{"formula": "Cs₂SnBr₂I₄", "sg": "Imm2", "xc": "HSE06@PBE", "calculated electronic band gap [eV]": 1.25, "observed": "Cs2SnBr2I4 (alloy, Fm-3m): optical gap = 1.4 eV (film, UV-vis-NIR absorption edge)"}
{"formula": "Au₃Cu₅In₈", "sg": "P-3m1", "xc": "PBEsol", "density of electronic states g(E) within roughly 0.4 eV on either side of the Fermi level [states/eV per atom]": 0.406}
{"formula": "AgSn₂", "sg": "Fm-3m", "xc": "PBEsol", "remark": "doubtful", "density of electronic states g(E) within roughly 0.2 eV on either side of the Fermi level [states/eV per atom]": 0.534, "average Fermi velocity [10⁵ m/s]": 10.21}
{"formula": "Cd6SSe2Te3", "sg": "Cm", "case": "-2.25% biaxial strain in the (001) plane", "xc": "PBE", "energy relative to the unstrained structure [meV atom⁻¹]": 5.676, "direction-averaged in-plane stress σ_ip (positive for tension) [GPa]": -1.250}